DFT results

Calculations on triclinic Ge2SnSiO8 (#2) with DFT (r2SCAN) yield a volume of 10 A^3/atom.
Calculations on monoclinic HfZr2Se2Te4 (#8) with rVV10 yield a volume of 30 A^3/atom.
Calculations on Sr2Ca2Bi2S (Fmmm) with DFT (PBEsol) yield a volume of 33 A^3/atom.
Calculations on orthorhombic NaSiGe5 (#36) with DFT (r2SCAN) yield a volume of 21 A^3/atom.
With DFT (r2SCAN), we obtain for monoclinic FeCoPt3Ni4 (#8) a volume of 12 A^3/atom.
With PET-OMAD-S (machine-learned potential), we obtain for InGaAl4P6 (P1) a volume of 21 A^3/atom.
When MnPtF6 (R-3) is measured, the volume is 13.30 Å³/atom (diffraction). Calculations on rhombohedral MnPtF6 (#148) with DFT (PBEsol) (remark: not the ground state) yield a volume of 14 A^3/atom.
Calculations on tetragonal Ba2CaCu2ZnO6 (#123) with WC yield a volume of 15 A^3/atom.
With DFT (r2SCAN), we obtain for orthorhombic CdPtGe (#62) a volume of 18 A^3/atom.
With PET-OMAD-S (machine-learned potential), we obtain for orthorhombic Ta2Al3 (#43) a volume of 16 A^3/atom.
Calculations on trigonal NaLiNb2Se4 (#164) with DFT (PBEsol) yield a volume of 19 A^3/atom.
With PET-OMat-S (machine-learned potential), we obtain for tetragonal TaPd5Al4 (#123) a volume of 15 A^3/atom.
Measurements on MgGa (I41/a) find a volume of 19.16 Å³/atom (diffraction). With r2SCAN+SOC, we obtain for hexagonal MgGa (#187) a volume of 19 A^3/atom.
With r2SCAN+D3(BJ), we obtain for Ti4AgZn (P4/mmm) a volume of 16 A^3/atom.
With DFT (PBEsol), we obtain for triclinic LuMoO4Cl (#2) a volume of 17 A^3/atom.
Calculations on monoclinic GeBiTe3 (#12) with PET-OMat-S (machine-learned potential) yield a volume of 33 A^3/atom.